At the r2SCAN level, SrCaFeGeO$_{6}$ (F-43m) shows an average volume per atom of 11.0 Å3/atom.

According to PET-OMat-S (machine-learned potential), MnP-type palladium monosilicide (at p = 3 GPa) has an average volume per atom of 14.8 Å3/atom. When PdSi (Pnma) at ambient pressure is measured, the volume is 14.65 Å³/atom (diffraction).